At the LDA level, LaYO2Te [I4mm, tetragonal] shows an average volume per atom of 19.6 Å³/atom.
According to HSE06, CdAuSn [F-43m, cubic] has a calculated energy gap of 0.00 eV.
At the LDA level, TaIrCoAl [R3m, rhombohedral] (ε_biax = -3% in the (110) plane, all other strains zero) shows a total magnetic moment per atom of 0.00 Bohr magnetons per atom.
According to DSH, MgTe [F-43m] (+2% uniaxial strain along [110], other dimensions held) has a calculated energy gap of 3.56 eV. Experimentally, unstrained MgTe (F-43m) has a band gap of 3.5 eV (quoted in the Experimental column of Table 1).
At the PBEsol level, BaSrCdP2 [Cmc2_1, orthorhombic] shows an enthalpy of formation of -0.96 eV/atom.
At the HSE06 level, Fe2Ni2Al [R-3m] (remark: doubtful: the k-mesh, or the interpolation on it, may be too coarse; without LO-TO splitting) shows a highest-frequency Γ mode without LO–TO splitting of 319 cm^-1.
According to r2SCAN+D3(BJ), ZrTi2Se6 [P-3m1, trigonal] (-1.2% [1-100] uniaxial strain) has an average volume per atom of 22.9 Å³/atom.
At the HSE06 level, Hf8In [I4/mmm, tetragonal] shows an enthalpy of formation of -0.04 eV/atom.